| compound | space group | theory | remark | result | expt. |
|---|---|---|---|---|---|
| ZrS$_{3}$ (001) (P2$_{1}$/m)/TaON (100) (P2$_{1}$/c) heterojunction | - | r2SCAN+rVV10 with HSE06 band edges | - | valence band offset (ZrS$_{3}$ relative to TaON) 0.941 eV; conduction band offset (ZrS$_{3}$ relative to TaON) -0.170 eV | - |
| BaZrN$_{2}$ | P4/nmm | DD-r2SCANH with spin-orbit coupling | - | theoretical energy band gap 2.30 eV | band gap 1.97 eV (polycrystal, optical absorption edge) |
| Fm-3m PbS(110) on F-43m BAs(110) | - | r2SCAN+rVV10 with HSE06 band edges | - | valence band offset (PbS relative to BAs) 0.0341 eV; conduction band offset (PbS relative to BAs) -1.28 eV | - |
| Fm-3m Al(111) on C2/m TaSb2(20-1) | - | r2SCAN+rVV10 | - | work of separation W$_{sep}$ 1.34 J m-2; smallest cross-interface atomic separation 2.71 angstrom; contact potential -0.848 eV | - |
| Ga$_{2}$O$_{3}$ (100) (C2/m)/Ba$_{3}$TiS$_{5}$ (001) (I4/mcm) | - | r2SCAN+rVV10 | - | work of separation W$_{sep}$ 0.728 J m-2; smallest cross-interface atomic separation 2.26 angstrom; interfacial dipole 1.07 eV | - |
| zinc-blende GaP | F-43m | r2SCAN+rVV10 | - | formation energy -0.52 eV/atom | formation enthalpy -24.4 kcal/mol (sphalerite, 298 K, dissociation pressure) |
| La (0001) (P6$_{3}$/mmc)/NdGa$_{2}$ (0001) (P6/mmm) | - | r2SCAN+rVV10 | - | work of separation W$_{sep}$ 2.71 J m-2; smallest cross-interface atomic separation 3.04 angstrom; contact potential -0.994 eV | - |
| CaI2 on Bi2Te2Se | - | r2SCAN+rVV10 with HSE06 band edges | this method failed a lab check: barrier for holes | valence band offset (Bi$_{2}$Te$_{2}$Se relative to CaI$_{2}$) 1.46 eV | - |